DFT results

crystal & space group & system & experiment & method & result \\
\hline
Mo4IrRhNi2 & P4/mmm & - & - & HSEsol & C33 477.9 GPa; C44 171.8 GPa; isotropic Poisson ratio (VRH) 0.308; polycrystalline longitudinal sound velocity 6.335 km s⁻¹; aggregate shear-wave velocity VS 3.339 km s⁻¹; θD from the mean sound velocity 468.8 K \\
4H-Ag & - & +1% strain applied along the [11-20] axis & unstrained Ag (P63/mmc): volume 18.04 Å³/atom (diffraction) & LDA & atomic volume 16.1 Å³/atom \\